Simulation summary

r2SCAN run on BaMnFeP2 (I-4m2) finished: volume = 19.5 Å³ per atom
r2SCAN+SOC run on Hf3Ta4C7 (R-3m, #166) (remark: doubtful: it includes the strain energy of another functional's geometry) finished: formation energy = -0.92 eV per atom
r2SCAN run on Cd5S2SeTe2(010) surface (Cm, #8), 8.7 Å film finished: surface energy = 0.32 J/m²
PBEsol run on V2MnPd6(100) surface (C2/m, #12), 8.1 Å film (remark: doubtful) finished: surface energy = 2.18 J/m²
SevenNet-l3i5 (machine-learned potential) run on Y3Sc2InN6 (Pmm2, #25) finished: shear modulus (Hill average) = 98.81 GPa, Young's modulus (Hill average) = 247.3 GPa, highest zone-centre vibration of the computed cell = 567.9 cm⁻¹, energy of mixing from YScN2 and YInN2 in the Pmmm structure = 8.194 meV/atom, Poisson's ratio (Hill average) = 0.251, longitudinal speed of sound in a polycrystal = 7.226 km/s
r2SCAN run on Ag2SnSb (P21/m, #11), neutral tin on the silver site (Sn_Ag) (site 1 of 2), 32-atom cell finished: density of states within about 0.4 eV of the Fermi level = 0.369 states/eV per atom
HSE06 run on Cd4ZnS4Se (Imm2, #44) finished: lattice constant a = 4.120 Å, lattice constant b = 4.121 Å, lattice constant c = 29.38 Å, density = 4.808 g/cm³, mean distance to the nearest neighbour = 2.509 Å, shortest distance between two atoms = 2.397 Å
r2SCAN run on Li4NbFe3O12 (P2, #3), neutral iron on the lithium site (Fe_Li) (site 4 of 4), 40-atom cell, from the pure elements (remark: not the ground state) finished: formation energy = -0.47 eV
PBEsol run on AgGaTe2 (silver gallium telluride) (R3m, #160) finished: volume = 30.4 Å³ per atom [lab value: AgGaTe2 (I-42d): volume = 29.51 Å³/atom (diffraction)]
r2SCAN run on HfNi2Si2 (I4/mmm, #139), hafnium-site tungsten (W_Hf), 1 in 9 finished: density of states within about 0.4 eV of the Fermi level = 0.504 states/eV per atom
HSE06 run on Y2ScZn(110) surface (P4mm, #99), 12.1 Å film finished: density of states within about 0.2 eV of the Fermi level = 0.994 states/eV per atom
PBEsol run on NbRuRhAl, (110) film, about 8 Å thick finished: work function = 4.50 eV
HSE06 run on Sc2InGaN4 (Pmmm, #47), nitrogen-site arsenic (As_N) (next to 2 Ga and 4 Sc), 1 in 16 finished: computed widest gap near the Fermi level = 0.334 eV, computed gap between filled and empty levels = 0.334 eV
BEEF-vdW run on MgCdZn2Te4 (R3m) finished: computed band gap = 0.93 eV
PBEsol run on MnPtGe (P-6m2, #187) finished: net magnetic moment = 1.17 μB per atom [lab value: MnPtGe (P-62c): saturation moment per atom = 1.1 μB (powder, 1.8 K, SQUID magnetometry)]
PBEsol run on Sc2ZrAlC (P4/mmm), neutral Sc vacancy, 30-atom cell, from the pure elements finished: formation energy = 3.83 eV